Calculated properties

We ran DFT (PBE) on the (010) surface of AuAlC2N4 (C2/m) (6.3 Å film) and found that its electron affinity is 2.65 eV.
We ran r²SCAN+rVV10 on an isolated sheet of β-PbO (1 monolayer) and found that its electron affinity is 1.92 eV.
When a neutral Sn-on-Se antisite (site 3 of 4) in a sheet of Sn₂GeS₂Se₄ (supercell of 27 atoms) is calculated with DFT (PBEsol), the electron affinity is 4.90 eV.
When an isolated sheet of SnSSe (C2/m) (1 monolayer) is calculated with DFT-LDA, the electron affinity is 5.40 eV.
We ran DFT (PBEsol) on a (001)-cut slab of LiF (~10 Å thick) and found that its electron affinity is 0.72 eV.
We ran HSE06 hybrid DFT on an isolated sheet of AlGa₅Te₅Se and found that its electron affinity is 3.59 eV.
We ran DFT (PBEsol) on the (001) surface of rock-salt AgCl (Fm-3m) (slab thickness = 13.6 Å) and found that its electron affinity is 4.50 eV. Measurements on AgCl (Fm-3m) find an electron affinity of 3 eV.
We ran HSE06@PBE on the (11-20) surface of Ga₂AlP₃ (P3m1) (slab thickness = 3.8 Å) and found that its electron affinity is 3.46 eV.
When the (11-20) surface of InAlAsSb (P3m1) (8.5 Å film) is calculated with DFT (PBE), the electron affinity is 3.70 eV.
We ran DFT (PBE) on the (001) surface of stishovite (SiO2) (P42/mnm) (6.7 Å film) and found that its electron affinity is 4.57 eV. As measured, SiO2 (amorphous) has an electron affinity of 0.9 eV (298 K).
We ran DFT (PBE) on the (110) surface of zinc-blende ZnSe (F-43m) (slab thickness = 6.0 Å) and found that its electron affinity is 3.53 eV. As measured, it has an electron affinity of 4.12 eV ((110) face, photoemission ionisation energy minus band gap).
When a sheet of SnBiSbTe4 (C2/m) (2 layers) is calculated with DFT (PBE), the electron affinity is 4.33 eV.
We ran DFT (PBE) on the (11-20) surface of Cd₅S₃Se₂ (R3m) (slab thickness = 8.5 Å) and found that its electron affinity is 4.36 eV.
We ran PBE0@PBE on a (11-20)-cut slab of InGaN₂ (film thickness ~8 Å, plane indexed on the ordered lattice, As replacing the outermost In atoms) and found that its electron affinity is 3.31 eV.
When the (11-20) surface of CuPt-ordered Ga2AsSb (R3m) (8.5 Å film) is calculated with r2SCAN meta-GGA, the electron affinity is 3.95 eV.
We ran DFT (PBE) on the (100) surface of AlGa₂N₃ (Imm2) (slab thickness = 6.3 Å) and found that its electron affinity is 3.76 eV.